{"compound": "Mg3Zn2O5", "space_group": "C2/m", "system": "-0.8% biaxial strain in the (001) plane", "method": "rigid-ion Morse (force field)", "strain energy per atom [meV per atom]": 1.315, "⟨σ∥⟩ (tension positive) [GPa]": -2.886}
{"compound": "Ga5P2As2Sb", "space_group": "R3m, #160", "system": "(0001) biaxial strain, ε = -1.5%", "method": "DFT (PBE)", "strain perpendicular to the (0001) plane [%]": 0.652}
{"compound": "zinc-blende GaSb", "space_group": "F-43m", "method": "rev-vdW-DF2", "remark": "without LO-TO splitting", "highest optical phonon frequency at Γ [cm⁻¹]": 206, "experimental value": "highest zone-centre phonon 225.6 cm⁻¹ (zinc blende, Raman scattering)"}
{"compound": "GaSbSe2Te", "system": "atomically thin sheet, isotropic in-plane strain of +3%", "method": "HSE06@PBE", "remark": "doubtful", "E_vac − E_VBM [eV]": 5.74}
{"compound": "Cs2FeNiF6", "space_group": "R3m, #160", "method": "PBE+U", "unit-cell parameter a [Å]": 6.273, "unit-cell edge length c [Å]": 29.87}
{"compound": "TaNb3N4", "space_group": "Pmm2", "system": "-1.5% uniaxial strain along [010]", "method": "SCAN", "remark": "doubtful", "effective mass of electrons [m0]": 0.48}
{"compound": "Ge2STe", "space_group": "Cm, #8", "system": "uniaxial strain ε = -1.2% along [100]", "method": "SevenNet-0 (machine-learned potential)", "remark": "doubtful: it relaxed to a cell whose proportions differ from the given one's by over 8%", "volume per atom [Å3/atom]": 26.5}
{"compound": "CoNi", "space_group": "P6_3/mmc, #194", "system": "using the CoCu cell parameters", "method": "r2SCAN meta-GGA", "calculated bandgap [eV]": 0.00}
{"compound": "GeCo", "space_group": "Pm-3m, #221", "method": "DFT (PBE)", "total magnetic moment per atom [Bohr magnetons per atom]": 0.42}
{"compound": "L10 NiCu", "method": "DFT (PBEsol)", "⟨vF⟩ [10⁵ m/s]": 2.940, "direction-averaged ωp [eV]": 5.883, "unscreened plasma energy in the basal plane [eV]": 6.134, "ħω_p,c [eV]": 5.344, "direction-averaged resistivity scaling figure of merit (ρ0λ) [10⁻¹⁶ Ω m²]": 6.516, "ρ0λ within the basal plane [10⁻¹⁶ Ω m²]": 5.809}
{"compound": "Ba3B", "space_group": "P6_3/mcm, #193", "method": "PBE+D3(BJ)", "density [g/cc]": 3.777, "nearest-neighbor distance averaged over all atoms [Å]": 2.952, "unit-cell parameter a [Å]": 7.725, "unit-cell edge length c [Å]": 7.194, "average of the 6 shortest interatomic distances from the B site [Å]": 2.952}
{"compound": "PdCuSn8", "space_group": "C222, #21", "method": "PET-OMat-S (machine-learned potential)", "G_VRH [GPa]": 15.43, "VRH Young's modulus [GPa]": 41.70}
{"compound": "Ga2BN3", "space_group": "R3, #146", "method": "GW (G0W0 from PBE)", "calculated bandgap [eV]": 3.97}
{"compound": "MgZnSe2", "space_group": "Cm, #8", "system": "uniaxial strain ε = -2.4% along [001]", "method": "DFT (PBEsol)", "effective mass of electrons [m0]": 0.14}
{"compound": "PbZrO2Se", "space_group": "P4mm, #99", "system": "(100) biaxial strain, ε = +2%", "method": "GLLB-SC", "effective mass of electrons [m0]": 0.54}
{"compound": "Ag3In2Sn", "space_group": "P4/mmm, #123", "method": "DFT (PBEsol)", "volume per atom [Å3/atom]": 20.2}
{"compound": "HfZr2GeS8", "space_group": "Pmm2", "method": "DFT (PBEsol)", "E_form [eV atom⁻¹]": -0.98}
{"compound": "Pb4C3Ge", "space_group": "P-4m2", "system": "at 4 GPa", "method": "DFT-LDA", "volume per atom [Å3/atom]": 18.9}
{"compound": "Ga3PAs2", "space_group": "P3m1, #156", "system": "at a pressure of 2 GPa", "method": "DFT-LDA", "directionally averaged hole effective mass (harmonic mean) [m0]": 0.114}
{"compound": "Zr3GeO8", "space_group": "P-4m2, #115", "method": "rigid-ion Morse (force field)", "remark": "doubtful", "minimum optical phonon frequency ω_min at the Γ point (imaginary modes negative) [cm⁻¹]": -183.1}
{"compound": "sodium lutetium sulfide", "space_group": "R-3m, #166", "system": "+3.6% shear deformation between [1-100] and [11-20]", "method": "r2SCAN meta-GGA", "remark": "doubtful", "effective mass of electrons [m0]": 0.51}
{"compound": "antifluorite dilithium telluride", "system": "uniaxial strain ε = -3% along [001]", "method": "revPBE+D3", "volume per atom [Å3/atom]": 21.7, "experimental value": "unstrained Li2Te (Fm-3m): volume 22.93 Å³/atom (diffraction)"}
{"compound": "In3GaTe2Se2", "space_group": "P3m1, #156", "system": "uniaxial strain ε = -0.8% along [11-20]", "method": "PBE+D3(BJ)", "unit-cell parameter a [Å]": 4.117, "unit-cell edge length c [Å]": 16.95, "density [g/cc]": 5.547, "nearest-neighbor distance averaged over all atoms [Å]": 2.706, "shortest Se nearest-neighbour distance [Å]": 2.580, "largest Se–ligand distance in the first coordination shell [Å]": 2.680}
{"compound": "Mo2PtAg", "space_group": "Pmm2", "method": "vdW-DF-cx", "electronic DOS in a window of about ±0.2 eV centered on the Fermi energy [states/eV per atom]": 0.569}
{"compound": "Mn3Co6Ga2Sn", "space_group": "P-3m1", "method": "DFT (PBEsol)", "volume per atom [Å3/atom]": 11.7}
{"compound": "wurtzite lithium chloride", "system": "(0001) biaxial strain, ε = -2.4%", "method": "DFT (PBEsol)", "strain energy per atom [meV per atom]": 3.134, "⟨σ∥⟩ (tension positive) [GPa]": -0.988}
{"compound": "Zr4CN3", "space_group": "Pm-3m, #221", "system": "(001) biaxial strain, ε = +1.2%", "method": "r2SCAN+D3(BJ)-ATM+SOC", "electronic DOS in a window of about ±0.2 eV centered on the Fermi energy [states/eV per atom]": 0.283}
{"compound": "Mg2TiGeO6", "space_group": "R3, #146", "system": "(0001) biaxial strain, ε = -2%", "method": "HSE06 hybrid DFT", "calculated lowest direct band-gap energy E_dir [eV]": 5.267}
{"compound": "TlFeGeO4", "space_group": "P213", "method": "PBE+U", "E_form [eV atom⁻¹]": -1.70}
{"compound": "SnSi3Ge4", "space_group": "P-4m2, #115", "system": "uniaxial strain ε = +1.6% along [001]", "method": "GFN1-xTB (tight binding)", "remark": "doubtful: the gap is so narrow that the bands may be inverted", "effective mass of electrons [m0]": 0.25}
{"compound": "Sn2Mo2SSe7", "space_group": "P3m1, #156", "method": "DFT (PBEsol)", "electronic DOS in a window of about ±0.4 eV centered on the Fermi energy [states/eV per atom]": 0.455}
{"compound": "In3GaAl2N6", "space_group": "P3m1, #156", "system": "uniaxial strain ε = +1.5% along [1-100]", "method": "PET-MAD-S 1.6+D3(BJ) (machine-learned potential)", "volume per atom [Å3/atom]": 13.0}